Crystal	Space group	System	Functional	Remark	Result	lab value
trigonal Ca2TeCl2	P-3m1, trigonal	(11-20) face, film 9.0 angstroms in thickness	r2SCAN meta-GGA	-	electron affinity 1.79 eV	-
Sn4Ge4SeTe7	P1	neutral Te-on-Ge antisite (site 2 of 4), 32-atom cell, from the pure elements	DFT-LDA	doubtful: it includes the strain energy of another functional's geometry	formation energy 0.77 eV	-
wurtzite InP	P63mc	Cu substituting for In, 1 in 24	HSE06 hybrid DFT	-	computed widest gap near the Fermi level 1.262 eV; computed gap between filled and empty levels 0.000 eV	InP (P63mc): band gap = 1.42 eV (nanostructure, 300 K, photoluminescence)
hexagonal strontium platinum antimonide SrPtSb	P-6m2, hexagonal	-	DFT-LDA	doubtful: it includes the strain energy of another functional's geometry	formation energy -0.94 eV per atom	-
tetragonal strontium ruthenium phosphide SrRuP	P4/nmm, tetragonal	(100) face, film 8.0 angstroms in thickness	DFT (PBEsol)	-	surface energy 1.27 J/m²	-
monoclinic La-Ni-Ag-Zn compound La2NiAgZn	P21/m, monoclinic	(001) face, film 13.8 angstroms in thickness	r2SCAN meta-GGA	-	work function 2.88 eV	-
orthorhombic cesium rubidium thallium chloride CsRb3Tl2Cl10	Pmm2, orthorhombic	-	HSE06 hybrid DFT	-	formation energy -1.43 eV per atom	-
monoclinic Rb2In2SeS3	Pm, monoclinic	-	AK13	-	computed band gap 2.74 eV	-